Within AM05, wurtzite ZnS (space group P63mc) (+3% biaxial strain in the (11-20) plane) is found to have a lowest optical phonon at the zone centre (negative if imaginary) of 75.87 cm⁻¹. Within GGA-PBEsol, UIr3B2 (space group P6/mmm) (+1.5% uniaxial strain along [0001]) is found to have a mean transverse strain of -0.495 %. Within HSE06+D3, C12H12N2Te2 (space group P-1) (at 1.5 GPa) is found to have a calculated smallest direct gap of 2.090 eV and a hole mass (harmonic mean over directions) of 1.060 m_e. Within MACE-MPA-0 (machine-learned potential), rocksalt UAs is found to have a volume of 24.1 Å³ per atom. In experiments on UAs (Fm-3m), the volume is 23.96 Å³/atom (diffraction).